Computed values

GAM gives In2Al2P3Sb in Cm, No. 8 a volume of 25.5 Å³ per atom.
SevenNet-l3i5 (machine-learned potential) gives Nb2Mo5 in I4/mmm, No. 139 (uniaxial [110] strain of -0.8%) a volume of 16.5 Å³ per atom.
PBEsol gives Bi4Ti3O12 in I4/mmm (at 7.5 GPa) a volume of 11.8 Å³ per atom. In experiments on Bi4Ti3O12 (Fmmm) at ambient pressure, the volume is 12.97 Å³/atom (diffraction).
LDA gives RbTe in Pbam, No. 55 a volume of 35.9 Å³ per atom.
MACE-MPA-0+D3(BJ) (machine-learned potential) predicts that LiTaO3 in Pnma, No. 62 has a volume of 10.0 Å³ per atom. Experimentally, LiTaO3 (R3c) has a volume of 10.56 Å³/atom (diffraction).
PET-OMat-S (machine-learned potential) predicts that Lu2S3 in Pnma, No. 62 (uniaxial [001] strain of +2%) has a volume of 20.5 Å³ per atom.
LDA predicts that Sc2TaCo in Imm2, No. 44 has a volume of 17.0 Å³ per atom.
PBEsol predicts that FeSnPb in Ima2, No. 46 (treated as non-magnetic) has a volume of 18.9 Å³ per atom.
r2SCAN predicts that BaMgF4 in Cmcm (+1% uniaxial strain along [010]) has a volume of 14.2 Å³ per atom. Experimentally, unstrained BaMgF4 (Cmc21) has a volume of 14.50 Å³/atom (200 K, diffraction).
PBEsol predicts that Ti3Ag3Co2 in R-3m, No. 166 has a volume of 14.6 Å³ per atom.
PBEsol predicts that Y4BiSb3 in Cmmm, No. 65 (at 4 GPa) has a volume of 27.5 Å³ per atom.
PET-OMat-S (machine-learned potential) gives Ti2V2CN3 in Cmmm, No. 65 (uniaxial [001] strain of +3.6%) a volume of 9.5 Å³ per atom.
PBEsol gives spinel Y2CdS4 a volume of 24.7 Å³ per atom.
BEEF-vdW gives ordered GaTe0.5S0.5 in P-3m1, No. 164 (uniaxial [1-100] strain of -0.8%) a volume of 28.5 Å³ per atom.
EAM (force field) predicts that TaPt7 in I4/mmm, No. 139 has a volume of 15.4 Å³ per atom.
HSE06 predicts that MgCu2TiS4 in I-4, No. 82 has a volume of 19.8 Å³ per atom.
MACE-MPA-0 (machine-learned potential) gives PbCdSn2TeSe3 in Fmmm, No. 69 a volume of 28.6 Å³ per atom.
HSE06 gives Sn2Te in P63/mmc a volume of 29.7 Å³ per atom.
rigid-ion Morse (force field) gives Mg2TiO4 in Imma, No. 74 a volume of 11.0 Å³ per atom.
PET-OMat-S (machine-learned potential) gives Zr3Ta3Si4 in Amm2, No. 38 a volume of 17.2 Å³ per atom.
r2SCAN gives BaSrAg2Au2Sn2Se8 in P2, No. 3 (ε_biax = +2% in the (001) plane) a volume of 28.8 Å³ per atom.
PET-OMat-S (machine-learned potential) gives Nb2TaVSi4Sb4 in I4mm a volume of 18.1 Å³ per atom.
HSE06 predicts that La2Hg6SiGe in Amm2, No. 38 has a volume of 24.0 Å³ per atom.
rigid-ion Morse (force field) gives BaNiO2 in P3121 a volume of 17.3 Å³ per atom. Experiment gives BaNiO2 (Cmcm) a volume of 15.58 Å³/atom (diffraction).